Calculated properties

| Crystal | Space group | Case | Theory | Remark | Result | expt. |
|---|---|---|---|---|---|---|
| SbVSe4 | P-6m2 | spins alternating (10-10) planes | SCAN | doubtful: it includes the strain energy of another functional's geometry | energy relative to the ferromagnetically initialized configuration 141.6 meV per V atom | - |
| corundum-type Ga₂O₃ | - | - | PBEsol | - | hole effective mass (harmonic mean over directions) 1.351 m0 | - |
| YInSe₂Cl₂ | - | 2D slab | PBEsol | doubtful | electron affinity 4.17 eV | - |
| LiCu3V2F12 | Cmmm | - | PBE+U | - | total magnetic moment per atom 0.11 μB/atom | - |
| GaBNP | P-6m2 | - | PET-OMAD-S+D3(BJ) (machine-learned potential) | - | average volume per atom 14.1 A^3/atom | - |
| ordered Zn₀.₅Cd₀.₅B₂H₈ | Cmm2, no. 35 | - | PBEsol | - | average electron effective mass 0.41 m0 | - |
| Cd₂ZnSSe₂ | Cm, no. 8 | (100)-plane biaxial strain: -1% | SevenNet-0 (machine-learned potential) | - | strain energy 1.027 meV per atom; avg. in-plane stress (+ = tension) -0.622 GPa | - |
| Sc₂O₃ | R-3c, no. 167 | at 6 GPa | PBEsol | doubtful | hole effective mass (harmonic mean over directions) 1.309 m0 | - |
| Mn₃Ni₃Sn₂ | Amm2, no. 38 | - | SevenNet-l3i5 (machine-learned potential) | - | polycrystalline shear modulus in the Voigt-Reuss-Hill approximation 42.48 GPa; E_VRH 115.4 GPa; Hill-averaged Poisson ratio 0.358; longitudinal sound speed in the polycrystalline material 4.681 km s⁻¹; aggregate shear-wave velocity VS 2.202 km s⁻¹; elastic-constant Debye temperature TD 308.4 K | - |
| SnSeTe | P-3m1 | on the lattice of WSeTe | PBE+D3(BJ) | - | nearest-neighbor distance averaged over all atoms 2.836 angstrom; Sn-site bond length averaged over the 6 nearest neighbours 2.909 angstrom | - |
| rock-salt InSb | Fm-3m, no. 225 | [111] axis strained uniaxially by +0.5% | PW91 | - | calculated bandgap energy 0.00 eV | unstrained InSb (cubic, F-43m): band gap = 0.18 eV (300 K) |
| FeNiHf₂O₆ | R3, no. 146 | (0001)-plane biaxial strain: +1.5% | SevenNet-0 (machine-learned potential) | - | strain energy 4.114 meV per atom; avg. in-plane stress (+ = tension) 3.712 GPa | - |
| ordered Sc₀.₅In₀.₅N | Cm, no. 8 | [100] axis strained uniaxially by -1.2% | PBE | doubtful | hole effective mass (harmonic mean over directions) 0.861 m0 | - |
| Nb6CN5 | C2/m | - | PET-OMAD-S (machine-learned potential) | - | softest optical mode frequency at q = 0 (negative if unstable) 100.9 1/cm | - |
| Ba₄GeBr₄ | P-43m, no. 215 | - | PBEsol | - | average volume per atom 46.0 A^3/atom | - |
| GeSiCSn | Pmm2, no. 25 | - | PBE+SOC | - | DOS near EF (about ±0.2 eV) 0.263 states/eV per atom; mean magnitude of the group velocity on the Fermi surface 8.329 10⁵ m/s | - |
| ordered GeZr₀.₅Ti₀.₅O₃ | Pmm2, no. 25 | at 3 GPa | PBEsol | - | longest Ti–neighbour distance in the first coordination sphere 1.714 angstrom; volume change -3.149 % | - |
| ScGaO₃ | R-3, no. 148 | - | SevenNet-0 (machine-learned potential) | - | bulk modulus K 190 GPa | - |
| Hf2ZrTiO8 | Pm | +3% biaxial strain in the (010) plane | PBE | doubtful | average electron effective mass 4.18 m0 | - |
| LiI | P6₃mc, no. 186 | (0001)-plane biaxial strain: +1.2% | HSE06@PBE | - | calculated bandgap energy 5.16 eV | LiI (P63mc): optical gap = 6.12 eV (film, exciton spectrum) |
| monoclinic InSe | - | (010)-plane biaxial strain: +1.5% | PBE+D3(BJ) | - | strain energy 2.997 meV per atom; avg. in-plane stress (+ = tension) 1.223 GPa | - |
| InGaO₃ | Cm, no. 8 | [010] axis strained uniaxially by +1% | HSEsol | - | calculated min. direct gap 2.853 eV | unstrained InGaO3 (β-Ga2O3 type, C2/m): band gap = 3.3 eV (approximate) |
| delafossite CoPtO₂ | - | - | PBEsol | - | average volume per atom 10.8 A^3/atom | - |
| Zn₇S₅Se₂ | I-4m2, no. 119 | - | SCAN | doubtful: it includes the strain energy of another functional's geometry | formation energy per atom -0.90 eV per atom | - |